Benchmark for K2NiF4-type La2NiO4

Volume
- calculated, r²SCAN: 13.41 Å³/atom
- calculated, GGA-PBEsol: 13.84 Å³/atom
- calculated, PET-OMat-S (machine-learned potential): 13.71 Å³/atom
- calculated, SevenNet-l3i5 (machine-learned potential): 13.73 Å³/atom
- calculated, HSE: 13.37 Å³/atom
- calculated, r²SCAN+U+rVV10: 13.36 Å³/atom
- calculated, r²SCAN+U: 13.5 Å³/atom
- calculated, GGA-PBE: 14.55 Å³/atom
- calculated, PBE+U: 13.85 Å³/atom
- calculated, HISS: 13.32 Å³/atom
- calculated, MACE-MPA-0 (machine-learned potential): 14.96 Å³/atom
- calculated, CHGNet 0.3.0 (machine-learned potential): 14.51 Å³/atom
- calculated, GAM: 14.01 Å³/atom
- calculated, r²SCAN+rVV10: 13.27 Å³/atom
- measured: 13.61 Å³/atom (diffraction)
- measured: 13.52 Å³/atom (diffraction)